DFT results

DFT (LDA) gives trigonal Cu2NiO2 [No. 164] a calculated band gap of 0.00 eV.

DFT (LDA) predicts that monoclinic YAgSn2S4 [No. 10] (+2% uniaxial strain along [001], other dimensions held) has a calculated band gap of 0.53 eV.

B3LYP gives Cd4HgSeTe4 [I-4] a calculated band gap of 1.33 eV.

HSE06+D3(BJ) predicts that trigonal ZrTiPtS6 [No. 156] has a calculated band gap of 0.60 eV.

N12 gives orthorhombic Ba2Ga3Sn [No. 25] a calculated band gap of 0.00 eV.

DFT-HSE06 predicts that InN [F-43m] has a calculated band gap of 0.51 eV. Experiment gives InN (F-43m) a band gap of 0.61 eV (zincblende, direct).

HSE06+D3(BJ) predicts that orthorhombic P [No. 38] (+2% biaxial strain in the (001) plane, other dimensions held) has a calculated band gap of 1.68 eV. Measurements on unstrained P (orthorhombic layered black phosphorus, Cmce) find a band gap of 0.3 eV (electrical measurements).

WC predicts that hexagonal CrN [No. 187] (on the lattice of MoN) has a calculated band gap of 0.00 eV.